Computed values

| Formula | Symmetry | System | Functional | Average volume per atom [Å³/atom] | measured |
|---|---|---|---|---|---|
| Ag2GaAlO4 | P-3m1 | - | SevenNet-l3i5 (machine-learned potential) | 12.0 | - |
| alpha-Ga2O3 | R-3c | - | LDA | 9.7 | Ga2O3 (C2/m): volume 10.44 Å³/atom (273 K, diffraction) |
| cubic AlCuCo | F-43m, no. 216 | - | r²SCAN | 14.2 | - |
| monoclinic Pb4Se3Te | C2/m, no. 12 | biaxial ε∥ = -0.75%, (100) plane | GFN1-xTB (tight binding) | 26.7 | - |
| trigonal MoHfN2 | P-3m1, no. 164 | - | GGA-PBEsol | 10.7 | - |
| GeFe4O7 | P3 | - | PBE+U | 11.3 | - |
| monoclinic SnCdO2 | P21/m, no. 11 | - | MACE-MPA-0+D3(BJ) (machine-learned potential) | 16.8 | - |
| monoclinic Cu5YBa2S6 | C2/m, no. 12 | biaxial ε∥ = -1.5%, (100) plane | GGA-PBE | 20.2 | - |
| cubic LaAlO3 | Pm-3m | at 9 GPa | PBEsol+D3 | 10.3 | LaAlO3 (Pm-3m) at ambient pressure: volume 11.11 Å³/atom (diffraction) |
| rock-salt ZrN | - | - | LDA | 11.6 | volume 11.99 Å³/atom (diffraction) |
| CaFCl | P4/nmm | - | LDA | 15.8 | volume 17.23 Å³/atom (diffraction) |
| tetragonal Cu4Ag2PtNi | P4/mmm, no. 123 | biaxial ε∥ = -2.4%, (001) plane | EAM (force field) | 13.5 | - |
| inverse perovskite PbCa3O | - | - | revPBE+D3(BJ) | 22.1 | volume 22.77 Å³/atom (diffraction) |
| hexagonal close-packed Mg | - | - | PET-OMat-S (machine-learned potential) | 22.7 | volume 23.24 Å³/atom (diffraction) |
| HfTiO4 | P-4m2 | - | SCAN | 10.3 | - |
| BeMg3Hg3S7 | R3m | +0.5% biaxial strain in the (0001) plane | LDA | 22.1 | - |